DFT results

DFT (r2SCAN) predicts that neutral V_Te (next to 3 Sb and 3 Sc) in rhombohedral ScGeSbTe4 (space group R3m) (28 atoms per supercell) (remark: doubtful) has a DOS near E_F (about ±0.4 eV) of 0.239 states/eV per atom.
PET-MAD-S 1.6 (machine-learned potential) gives the orthorhombic ordered In0.8Ga0.2P(100) surface (space group Imm2) (6.1 Å thick) a surface energy per unit area of 0.78 J m-2.
Measurements on WP (Pnma) find a volume of 14.39 Å³/atom (diffraction). DFT (PBE) gives MnP-type WP (space group Pnma) an average volume per atom of 14.7 Å^3/atom.
HSE03 predicts that a 2D form of rhombohedral Tl2O (space group R-3m) (2-layer) has an ionization potential (IP) of 5.01 eV.
In experiments on AlH3 (R-3c), the optical gap is 3.72 eV (powder, UV-vis diffuse reflectance absorption edge). hybrid DFT (HSE06) predicts that gamma-AlH3 has a calculated largest eigenvalue gap in the neighborhood of the Fermi level of 4.347 eV and a calculated HOMO-LUMO energy gap ΔE_HL of 4.347 eV.
DFT (PBEsol) gives neutral V_P (site 3 of 6) in triclinic ordered Al0.625In0.125Ga0.25P0.75As0.25 (space group P1) (32-atom supercell, elemental reference states) an E_f of 3.77 eV.
SevenNet-l3i5 (machine-learned potential) gives orthorhombic ordered Ta0.5Nb0.5WMo (space group Amm2) an average volume per atom of 16.7 Å^3/atom.
hybrid DFT (HSE06) predicts that a slab cut parallel to the (10-10) plane of GaAl5N6 (~9 Å thick ({11-20} of the parent hexagonal lattice)) has an E_vac − E_CBM of 2.59 eV.
DFT (LDA) predicts that Be5ZnO6 (space group P31m) (remark: doubtful: it includes the strain energy of another functional's geometry) has an enthalpy of mixing ΔH_mix from the P63mc end members BeO and ZnO of 17.11 meV atom⁻¹.
DFT (PBE) gives a (010) slab of löllingite (FeAs2) (17.6 Å thick) (remark: doubtful) a work function of 4.77 eV.
DFT (PBE) gives the cubic VRuSi(110) surface (space group F-43m) (10.0 Å thick) (remark: doubtful: it includes the strain energy of another functional's geometry) a surface energy per unit area of 1.95 J m-2.
PBE0+D3(BJ) predicts that HfZrS4 (space group P2/m) has a calculated minimum vertical band gap of 2.346 eV.